First-principles data

| crystal | space group | system | functional | remark | result | expt. |
|---|---|---|---|---|---|---|
| Td-WTe2 | - | 2D sheet, 2 monolayers | LDA | - | work function 4.7 eV | WTe2 (Pmn21): work function 4.9 eV ((001) face, laser ARPES) |
| ZnGeN2 | R-3m | (10-10) facet, 3.5 Å thick film | PBE | - | mean distance to the nearest neighbour 1.925 Å; distance between the film's outermost nuclei 3.207 Å; shortest distance between two atoms 1.805 Å | - |
| WHfO4 | P2_1 | (001) facet, 10.3 Å thick film | SevenNet-0 (machine-learned potential) | - | surface energy 1.6 J/m² | - |
| Ga4YLi | P-6m2 | neutral Y antisite on the Ga site (7-fold site), 36-atom host supercell, chemical potentials taken from the elemental phases | PBE | - | formation energy 1.6 eV | - |
| TiNb3Ta2C6 | Pm | - | r²SCAN+rVV10 | - | density of states within about 0.4 eV of the Fermi level 0.325 states/eV per atom | - |
| Al2NiNb | I-4m2 | (100) facet, 3.8 Å thick film | r2SCAN | - | work function 4.0 eV | - |
| AlIrRuTi | P4mm | neutral Ti antisite on the Al site, 32-atom host supercell, chemical potentials taken from the elemental phases | PBE | doubtful: it includes the strain energy of another functional's geometry | formation energy 0.6 eV | - |
| r-BN | R3m | - | HSE06 | - | calculated band gap 5.4 eV | optical gap 5.95 eV (3-layer polytype, 8 K, micro-photoluminescence) |